Simulation summary

Within r2SCAN meta-GGA, the calcium gallium germanide Ca₅Ga₂Ge₅ (C2/m) is found to have an atomic volume of 23.8 A^3/atom. VF3·3H2O (R3m) was studied in r2SCAN+U+rVV10, where its atomic volume equals 9.0 A^3/atom. the strontium platinum arsenide Sr₃Pt₄As₄ (Pmmm) was studied in r2SCAN meta-GGA, where its atomic volume equals 21.6 A^3/atom. DyErGeCl₂ (P3m1) was studied in r2SCAN+rVV10, where its atomic volume equals 25.6 A^3/atom. the scandium zinc antimonide Sc₆ZnSb₂ (P-62m) was studied in r2SCAN meta-GGA, where its atomic volume equals 22.9 A^3/atom. Within r2SCAN+rVV10, NaZnAsSe₃ (P2₁/m) is found to have an atomic volume of 24.1 A^3/atom. Within r2SCAN+rVV10, intermetallic Pt₂AuBi₈ (C2/m) is found to have an atomic volume of 27.7 A^3/atom. intermetallic YHfRu₂ (P4/mmm) was studied in r2SCAN meta-GGA, where its atomic volume equals 18.0 A^3/atom. C₁₀H₁₀Br₄Cl₂N₂O₂U (P-1) was studied in r2SCAN+rVV10, where its atomic volume equals 15.1 A^3/atom. In the lab, C10H10Br4Cl2N2O2U (P-1) shows a volume of 15.84 Å³/atom (293 K, diffraction). Within r2SCAN meta-GGA, the barium nickel copper silicide Ba₂Ni₄CuSi₄ (C2/m) is found to have an atomic volume of 18.5 A^3/atom. Within r2SCAN meta-GGA, GdAuSi (P63/mmc) is found to have an atomic volume of 21.2 A^3/atom. Within r2SCAN meta-GGA, Ba₂PuPoO₆ (C2/m) is found to have an atomic volume of 16.9 A^3/atom.